Computed values

Compound; Space group; System; Functional; Remark; Result; measured
ordered Sc0.75In0.25N; C2/m, no. 12; -; PBEsol; -; directional harmonic mean hole mass ⟨1/m_h*⟩⁻¹ 0.564 mₑ; -
MgSr2BaGe2O8; P-3m1, no. 164; -4.5% equibiaxial strain in (0001); r²SCANh; -; calculated band gap 5.5 eV; -
Ge4S5Te3; Cm; -; PBEsol; -; average distance from the Ge site to its 6 nearest neighbors 2.608 Å; -
YLa; P-6m2, no. 187; +3.6% equibiaxial strain in (0001); PBEsol; -; "a 3.741 Å; cell parameter along the c axis 5.679 Å; mass per unit volume 5.497 g/cc; average nearest-neighbour interatomic distance 3.567 Å; shortest Y–neighbor distance in the first coordination shell 3.567 Å; distance from Y to its farthest first-shell neighbor 3.741 Å"; -
GaTi2; P63/mmc, no. 194; -; PBEsol; -; mean atomic volume 16 A^3/atom; volume 16.15 Å³/atom (diffraction)
ordered In0.5Al0.5N; Cm, no. 8; -; PBEsol; -; mean atomic volume 13 A^3/atom; -
Au2Fe4Ge2Si5; C2/m, no. 12; -; PBE; -; largest on-site spin moment 0.000 μ_B; -
NbLuSe4; -; sheet, uniaxial ΔL/L_0 = +1.5% along the in-plane direction orthogonal to a shortest lattice vector; PBE; -; in-plane transverse strain -0.241 %; -
body-centered cubic Rb; -; -; PBEsol; -; bulk modulus K 3 GPa; bulk modulus 2.6 GPa (cubic, 298 K)
Al5NiCo; Cm, no. 8; -; PBE; doubtful: it includes the strain energy of another functional's geometry; formation energy -0.2 eV/atom; -
AlSc2InO6; R3, no. 146; +1.5% biaxial strain parallel to (0001), zero out-of-plane strain; HSE06; -; calculated band gap 5.2 eV; -
SnS2; I-42d, no. 122; -; SevenNet-l3i5 (machine-learned potential); doubtful: it relaxed to a cell whose proportions differ from the given one's by over 8%; lowest zone-center optical phonon frequency (negative if imaginary) 70.79 1/cm; -
ordered Mg0.75Zn0.25O; R-3m, no. 166; -; PBE; -; "aggregate shear-wave velocity V_S 4.699 km s⁻¹; Debye temperature Θ_D from the average sound velocity 727.0 K"; -
ReMoW2S8; P3m1, no. 156; -; LAK; -; average DOS within approximately ±0.4 eV of the Fermi level 0.235 states/eV per atom; -
SnS; -; sheet, constrained to the SnSe lattice; LDA; without LO-TO splitting; highest-frequency Γ mode without LO–TO splitting 308 1/cm; -
CSi3O8; C2/m, no. 12; -; MACE-MPA-0 (machine-learned potential); without LO-TO splitting; highest-frequency Γ mode without LO–TO splitting 1002 1/cm; -
MoCrC; I-4m2, no. 119; -; PBEsol; -; "mass per unit volume 8.101 g/cc; average nearest-neighbour interatomic distance 1.968 Å; a 4.123 Å; cell parameter along the c axis 7.717 Å; average distance from the Cr site to its 3 nearest neighbors 2.018 Å"; -
Ti3NbO8; Pmm2, no. 25; [010]–[100] shear strain: +6.75%; PBEsol; -; "strain energy per atom 5.239 meV atom⁻¹; τ 1.435 GPa"; -
Ga3In3NSb5; Cm, no. 8; -; PBE; -; mean atomic volume 29 A^3/atom; -
AgCu2Al; P3m1; -; PBE+D3; doubtful: it includes the strain energy of another functional's geometry; formation energy -0.1 eV/atom; -
MnPdTe2; P-3m1; -1.5% uniaxial strain along [0001], other dimensions held; PBE; -; total magnetic moment per atom 0.9 Bohr magnetons per atom; -
AlLiSe2; R3m, no. 160; -; PBEsol; -; calculated band gap 0.8 eV; AlLiSe2 (Pna21): band gap 3.6 eV (powder, optical band gap)
PdMgO2; Pmna, no. 53; -; PBE; -; formation energy -1.5 eV/atom; -
WTiN2; R-3m, no. 166; -; MACE-MPA-0 (machine-learned potential); -; mean atomic volume 10 A^3/atom; -
ordered ZnS0.5Se0.5; P-4m2, no. 115; -; PBEsol; without LO-TO splitting; highest-frequency Γ mode without LO–TO splitting 286 1/cm; -
ordered Ta0.5Nb0.5O2; P21/c, no. 14; uniaxially strained by +3% along [100]; SevenNet-0 (machine-learned potential); -; mean atomic volume 12 A^3/atom; -
TiWSi2; Imm2, no. 44; ε = +1% along [001], all other strain components zero; PBEsol; -; "average nearest-neighbour interatomic distance 2.567 Å; shortest W–neighbor distance in the first coordination shell 2.564 Å; distance from W to its farthest first-shell neighbor 3.086 Å"; -
NiAl2; Immm, no. 71; -; PBE; -; "mass per unit volume 4.613 g/cc; average nearest-neighbour interatomic distance 2.552 Å; a 3.107 Å; b 3.263 Å; cell parameter along the c axis 7.999 Å; average distance from the Ni site to its 12 nearest neighbors 2.697 Å"; -
ZnMn2Ni; P4/mmm, no. 123; -; MACE-MPA-0 (machine-learned potential); -; bulk modulus K 131 GPa; -
VTaSc2O8; I-4, no. 82; -; vdW-DF2; -; CBM effective mass 3.25 mₑ; -
NbTaK2O6; P4/mmm, no. 123; [001]–[100] shear strain: +5.4%; PBEsol; -; "strain energy per atom 11.30 meV atom⁻¹; τ 5.284 GPa"; -
W2MnAgO8; C2/c, no. 15; -; PBE+U; -; formation energy -1.9 eV/atom; -